Computed values

Q: What does DFT (r2SCAN) give for CaAg2Fe2S5 (calcium silver iron sulfide) [Cmc21]?
A: The density is 3.93 g/cc, the formation energy ΔE_cp relative to the most competing phases is 98 meV atom⁻¹ and the cohesive energy (E_coh) is 3.94 eV/atom.

Q: What does r2SCAN+rVV10 give for MnRuCl6 (manganese ruthenium chloride) [C2] (remark: the magnetic order is undecided)?
A: The net spin moment is 0.38 Bohr magnetons per atom.

Q: What does DFT (r2SCAN) give for V8W5Os7 [P4/mmm]?
A: The calculated band gap E_g is 0.00 eV.

Task: estimate the DFT (r2SCAN) result for CaBe2N2 (calcium beryllium nitride) [I4/mmm].
Answer: net spin moment 0.00 Bohr magnetons per atom

Task: estimate the a Pourbaix diagram (r2SCAN, with tabulated energies of ions and oxides) result for GdBiThO2 (gadolinium bismuth thorium oxide) [Cmcm] (pH: 7).
Answer: ΔG_pbx (pH 7, 1.23 V) 2.05 eV/atom, fraction of atoms, not counting oxygen and hydrogen, that pass into solution or the gas phase at pH 7 and a potential of 1.23 V 33 % and Pilling–Bedworth ratio for the O-containing solids formed at pH 7 and 1.23 V 0.8

In the lab, FeCl3 (R-3) shows an ordered moment of 4.3 μB (for Fe, 4.2 K).
Q: What does r2SCAN+U+rVV10 give for ferric chloride [C2/c]?
A: The max. atomic moment is 3.89 Bohr magnetons, the spontaneous magnetization is 0.00 T and the E(lowest non-FM order) − E(FM) is -7 meV per magnetic atom.

Q: What does DFT (r2SCAN) give for Li2LuScO4 (lithium lutetium scandium oxide) [P21/m]?
A: The density is 5.66 g/cc, the formation energy ΔE_cp relative to the most competing phases is 27 meV atom⁻¹ and the cohesive energy (E_coh) is 6.05 eV/atom.

Task: estimate the r2SCAN+U result for CoFe2RuO6 [R3].
Answer: volume per atom 10.4 Å³ per atom

Task: estimate the DFT (r2SCAN) result for NiV3S6 (nickel vanadium sulfide) [P-1] (spin-unpolarized).
Answer: ΔH_f -0.94 eV/atom

Q: What does r2SCAN+U give for manganese(II) metaphosphate [C2/c]?
A: The volume per atom is 12.1 Å³ per atom.

Task: estimate the DFT (r2SCAN) result for the La-Zn compound LaZn4 [Cmcm].
Answer: net spin moment 0.00 Bohr magnetons per atom

Q: What does DFT (PBE) give for the Na-Mg-Sn compound Na2MgSn [P63/mmc]?
A: The net spin moment is 0.00 Bohr magnetons per atom.